DFT results

## Be$_{7}$HgPo$_{8}$ in C2
r²SCAN results
mass density: 7.52 g/cm^3
formation energy ΔE$_{cp}$ relative to the most competing phases: 19 meV atom⁻¹
cohesive energy of the solid: 2.88 eV per atom

## 1T-TiSe$_{2}$
r²SCAN+D4 results
volume per atom: 22.3 Å³/atom
experiment: volume 21.60 Å³/atom (diffraction)